Calculated properties

tetragonal Na<sub>2</sub>SrV<sub>4</sub>O<sub>12</sub> (sodium strontium vanadium oxide) (P4/nbm, #125), under uniaxial strain of +3% in the [110] direction / HSE06 / calculated minimum direct band gap: 4.499 eV
tetragonal SnCdO<sub>2</sub> (tin cadmium oxide) (P4mm, #99) / LDA / calculated minimum direct band gap: 1.051 eV
cubic SrTiO<sub>3</sub> (Pm-3m, #221) / HSE06 / calculated minimum direct band gap: 3.708 eV; vs measured: smallest direct gap = 3.75 eV (perovskite, ellipsometry)
WMoTe4 (P-6m2), +1.5% biaxial strain in the (0001) plane / PBE0@PBE / calculated minimum direct band gap: 1.966 eV
cubic Pb<sub>2</sub>ZrSnO<sub>6</sub> (lead zirconium tin oxide) (Fm-3m, #225) / HSE06 / calculated minimum direct band gap: 3.663 eV
WSSe, 2D sheet / HSE06@PBE / calculated minimum direct band gap: 2.174 eV
CuAu-ordered GaAlAs<sub>2</sub>, +3% uniaxial deformation along [100], cell otherwise fixed / HSE06@PBE / calculated minimum direct band gap: 1.657 eV
SiO2 (P42/mnm), on the lattice of GeO2 / PBE+U / calculated minimum direct band gap: 2.187 eV
Be3ZnO4 (I-42m), +1.5% biaxial strain in the (001) plane / PBEsol / calculated minimum direct band gap: 4.306 eV
In2GaAlO6 (Cm), +2.25% uniaxial strain along [010], other dimensions held / HSE06@PBE / calculated minimum direct band gap: 3.586 eV
orthorhombic HfSn<sub>2</sub>GeO<sub>8</sub> (Cmm2, #35), under uniaxial strain of +3% in the [100] direction / HSE06@PBE / calculated minimum direct band gap: 3.617 eV
tetragonal Ba<sub>3</sub>ZrHf<sub>2</sub>O<sub>9</sub> (barium zirconium hafnium oxide) (P4/mmm, #123), cell parameters taken from Ba<sub>3</sub>ZrTi<sub>2</sub>O<sub>9</sub> / LDA / calculated minimum direct band gap: 3.423 eV
monoclinic WMo<sub>3</sub>S<sub>3</sub>Te<sub>5</sub> (Pm, #6), at 4 GPa / vdW-DF / calculated minimum direct band gap: 0.903 eV
hexagonal CdSe, at 6 GPa / PBE / calculated minimum direct band gap: 0.898 eV; vs measured: CdSe (hexagonal, P63mc) at ambient pressure: band gap = 1.74 eV
cesium magnesium bromide (CsMgBr3) (P63/mmc, hexagonal) / HSE06@PBE / calculated minimum direct band gap: 5.412 eV
LiNbN2 (R-3m) / PBE / calculated minimum direct band gap: 1.367 eV
Cs3BrI2 (C2/m), at 6 GPa / AM05 / calculated minimum direct band gap: 3.699 eV
Ga2YB3N6 (P3m1) / PBE / calculated minimum direct band gap: 1.170 eV
monoclinic In<sub>5</sub>Ga<sub>3</sub>Te<sub>3</sub>Se<sub>5</sub> (Cm, #8) / PBE+D3(BJ) / calculated minimum direct band gap: 0.157 eV
orthorhombic Na<sub>2</sub>BaSi<sub>4</sub> (sodium barium silicide) (Ima2, #46) / LDA / calculated minimum direct band gap: 1.102 eV
Cu3PS4 (Pmn21) / HSE06 / calculated minimum direct band gap: 2.312 eV
monoclinic Sc<sub>2</sub>MgCdIn<sub>2</sub>O<sub>8</sub> (Pm, #6) / HSE03 / calculated minimum direct band gap: 3.015 eV
rhombohedral AgAsO<sub>3</sub> (R3m, #160) / GW (G₀W₀@PBE) / calculated minimum direct band gap: 2.474 eV
monoclinic Cd<sub>2</sub>Zn<sub>2</sub>STe<sub>3</sub> (Cm, #8), cell parameters taken from Mg<sub>2</sub>Zn<sub>2</sub>STe<sub>3</sub> / PBEsol / calculated minimum direct band gap: 0.510 eV
orthorhombic MgCO<sub>3</sub> (Pnma, #62) / PBE / calculated minimum direct band gap: 4.613 eV
hexagonal MgZnSe<sub>2</sub> (magnesium zinc selenide) (P6<sub>3</sub>mc, #186) / r2SCAN / calculated minimum direct band gap: 2.246 eV
2H-MoTe<sub>2</sub>, (0001)-plane biaxial strain: +1% / HSE06@PBE / calculated minimum direct band gap: 1.442 eV; vs measured: MoTe2 (P63/mmc): smallest direct gap = 1.06 eV (roughly, as the A exciton's energy, at an unstated temperature, by spectroscopic ellipsometry, on exfoliated multilayer flakes)
cubic perovskite PbSnO<sub>3</sub> (Pm-3m, #221), at 4 GPa / PBE0 / calculated minimum direct band gap: 4.846 eV; vs measured: PbSnO3 (Fd-3m) at ambient pressure: band gap = 2.8 eV (powder, UV-vis diffuse reflectance)
monoclinic MgZn<sub>3</sub>S<sub>4</sub> (magnesium zinc sulfide) (Pm, #6), +2.4% uniaxial deformation along [010], cell otherwise fixed / HSE06@PBE / calculated minimum direct band gap: 3.447 eV; vs measured: Zn0.75Mg0.25S (alloy, P63mc): band gap = 3.95 eV (film, 300 K, optical transmission)
orthorhombic MgZn<sub>3</sub>O<sub>4</sub> (magnesium zinc oxide) (Amm2, #38), under uniaxial strain of -3% in the [010] direction / HSE06@PBE / calculated minimum direct band gap: 2.950 eV; vs measured: Mg0.25Zn0.75O (alloy, wurtzite, P63mc): band gap = 3.8 eV (film, 300 K, optical absorption)
rhombohedral KSbO<sub>2</sub> (R-3m, #166) / PBEsol (remark: doubtful: the gap is so narrow that the bands may be crossed or inverted) / calculated minimum direct band gap: 1.400 eV
trigonal InAlP<sub>2</sub> (indium aluminum phosphide) (P3m1, #156), (11-20)-plane biaxial strain: -1% / PBE0@PBE / calculated minimum direct band gap: 3.014 eV; vs measured: Al0.5In0.5P (alloy, F-43m): smallest direct gap = 2.61 eV (film, 6e+17 carriers per cm³, p-type cladding layer in laser structure, photoreflectance)